zinc-blende magnesium telluride
functional: HSE06
average volume per atom: 34 Å3/atom
experiment: MgTe (P63mc): volume = 33.00 Å³/atom (diffraction)

orthorhombic Y2TeS2 in Immm
functional: r2SCAN
average volume per atom: 30 Å3/atom

tetragonal YHf in P4/nmm
functional: r2SCAN+D4
average volume per atom: 27 Å3/atom

Cu2CdSiS4 in Pmn21
functional: r2SCAN
average volume per atom: 19 Å3/atom
experiment: volume = 19.24 Å³/atom (diffraction)